DFT results

Q: What does r2SCAN give for delafossite YCuO₂(011̄2) surface [R3̄m, rhombohedral]?
A: The E_vac − E_VBM is 4.6 eV.

Q: What does HSE06 give for Sr₂Bi₂O₂Se₃ [C2/m, monoclinic]?
A: The theoretical minimum vertical gap between the valence and conduction bands is 1.73 eV.

Task: estimate the r2SCAN, for the best-conducting or the mean polarisation result for intermetallic Ti₃Mo [Cmcm, orthorhombic] (remark: above a zero of ε1 at 2.29 eV that is too damped to count).
Answer: energy of the first plasmon for the polarisation of highest conductivity or averaged over polarisations 10.35 eV

Task: estimate the r2SCANh result for ilmenite MgTiO₃.
Answer: high-frequency dielectric constant 4.18, wavenumber of the lowest optical phonon at the Γ point 230 cm^-1 and maximum zone-center phonon frequency with LO-TO splitting 831 cm^-1

Task: estimate the r2SCAN result for Ti₆C₂O [C2/m, monoclinic].
Answer: magnetization M 0.0 μB per atom

Task: estimate the r2SCAN0, of the electrons alone, at long wavelengths result for R-Nb₂O₅ [C2/m, monoclinic].
Answer: birefringence magnitude 0.079 and index of refraction 2.034
Experimentally, Nb2O5 (B, C2/c) has a refractive index of 2.64 (at 632.8 nm).

Task: estimate the r2SCAN+rVV10 result for a (001) slab of Nb₂CuSi₂ (niobium copper silicide) [C2/m, monoclinic].
Answer: E_vac − E_F 4.9 eV

Q: What does HSE06+D3 give for NaInO₂ (sodium indium oxide) [R3̄m, rhombohedral]?
A: The theoretical minimum vertical gap between the valence and conduction bands is 3.90 eV, the theoretical electronic band gap E_g with SOC included is 3.80 eV, the volumetric mass density is 5.92 g/cc and the energy relative to competing phases is -184 meV per atom.
When NaInO2 (R-3m) is measured, the band gap is 3.9 eV (powder) and the band gap is 3.9 eV (rhombohedral delafossite, powder, diffuse reflectance spectroscopy).